Calculated properties

Task: estimate the B3LYP result for marcasite-type RuSb2 (space group Pnnm) (on the r2SCAN structure).
Answer: calculated min. direct gap 1.30 eV
Experimentally, it has a smallest direct gap of 0.79 eV (orthorhombic marcasite-type, single crystal, along c, infrared reflectivity).

Q: What does revPBE+D3 give for HgSO4 (space group Pmn2_1)?
A: The calculated min. direct gap is 1.81 eV.

Task: estimate the PBE0 result for chalcopyrite AgInTe2 (structure from r2SCAN with the rVV10 vdW correction).
Answer: calculated min. direct gap 1.57 eV
In the lab, it shows a smallest direct gap of 1.12 eV (300 K, absorption).

Task: estimate the DFT (r2SCAN) result for Sr2(VO)3(SeO3)5 (space group Pnma).
Answer: calculated min. direct gap 1.88 eV